DFT results

Calculations on ZrFe2In (No. 123) with GGA-PBEsol yield a frequency of the lowest Γ-point optical mode (negative values denote imaginary frequencies) of 130.9 cm^-1.
With GGA-PBEsol, we obtain for In2B2Al3As7 (No. 160) ((0001) in-plane biaxial strain of -2%) a calculated band gap Eg of 0.00 eV.
Calculations on Ga5N2P2As (No. 20) with r²SCAN yield an effective mass of electrons of 0.11 m₀.
Calculations on CoNiAl2 (No. 225) with PBEsol+SOC yield a density of states within about 0.2 eV of the Fermi energy of 0.698 states/eV per atom, a largest on-site spin moment of 0.307 Bohr magnetons and a largest orbital moment magnitude on any atom of 0.016 Bohr magnetons.
Calculations on RhNi3Al4 (No. 123) with SevenNet-0 (machine-learned potential) (remark: without LO-TO splitting) yield a highest Γ-point phonon frequency of 365 cm^-1.
With LDA, we obtain for Hg3ZnTe4 (Amm2) an atomic volume of 32.2 Å^3/atom.
With HSE, we obtain for a sheet of TiSn3Se8 (+1.5% uniaxial strain in its plane, at right angles to a shortest lattice vector, other dimensions held) a calculated band gap Eg of 0.54 eV.
With HSE, we obtain for Hg4ZnSeTe4 (No. 119) ((001) in-plane biaxial strain of -1%) a calculated minimum direct band gap of 0.193 eV.
With HSE, we obtain for Cs6OSe2 (No. 164) (keeping the Rb6OSe2 lattice) a mean nearest-neighbor separation of 2.923 Å and a mean radius of the first coordination shell around the cesium site of 2.751 Å.
Calculations on Sc2Ni2Ge3 (No. 63) ((001) in-plane biaxial strain of -0.5%) with PET-OMat-S (machine-learned potential) yield an atomic volume of 15.9 Å^3/atom.
With GGA-PBEsol, we obtain for Ce2CoIr3B4C2 (C222) (remark: doubtful: the average over energy may be far from the value at the Fermi level itself, and can even change the other way) a density of states within about 0.4 eV of the Fermi energy of 1.077 states/eV per atom.
Calculations on In8P3Sb5 (C222) with GGA-PBEsol yield a heat of formation of 0.07 eV/atom.
Calculations on RbCuF6 (No. 166) with rSCAN yield a direction-averaged hole mass mh (harmonic mean) of 4.930 m₀.
Calculations on Mn2CoInN (No. 123) ((001) in-plane biaxial strain of +2%) with HSE yield a calculated band gap Eg of 0.00 eV.
Calculations on Au3Cu (Pm-3m) with HSE yield a Poisson's ratio (Voigt–Reuss–Hill average) of 0.392, an aggregate compressional wave velocity VP of 3.337 km s⁻¹, a polycrystalline transverse sound velocity of 1.405 km s⁻¹ and a Debye temperature from elastic wave velocities of 186.6 K.
Calculations on WAlF6 (No. 225) with MACE-MPA-0 (machine-learned potential) yield an atomic volume of 15.3 Å^3/atom.
Calculations on V4O9 (No. 62) ([010] axis strained uniaxially by +1%) with HSE yield an atomic volume of 11.9 Å^3/atom. When unstrained V4O9 (Pnma) is measured, the volume is 11.76 Å³/atom (diffraction).
Calculations on SnSTe (No. 156) with LAK yield a density of states within about 0.2 eV of the Fermi energy of 0.160 states/eV per atom and an average Fermi velocity of 2.856 10⁵ m/s.
Calculations on Fe2InSe2 (No. 139) with WC (remark: doubtful: it includes the strain energy of another functional's geometry) yield a heat of formation of -0.16 eV/atom.
With GGA-PBEsol, we obtain for FeCo3Ni3 (No. 176) a unit-cell edge length a of 6.513 Å, a unit-cell parameter c of 3.985 Å, a density of 9.273 g/cm3, a mean nearest-neighbor separation of 2.436 Å, a minimum first-shell coordination distance d_min of Co of 2.421 Å and a longest Co–X distance (X = first-shell neighbor) of 2.485 Å.
Calculations on Cu3Ag (No. 59) with GGA-PBEsol yield a density of states within about 0.2 eV of the Fermi energy of 0.328 states/eV per atom.
Calculations on CoPtNi2Si4 (No. 107) with RPA@r²SCAN (remark: doubtful: it includes the strain energy of another functional's geometry) yield a heat of formation of -0.20 eV/atom.
With r²SCAN, we obtain for LiFeO3 (No. 148) a magnetization M of 0.00 Bohr magnetons per atom.
Calculations on Sr3WO6 (No. 12) ((010) in-plane biaxial strain of -1%) with MVS yield a calculated band gap Eg of 3.68 eV.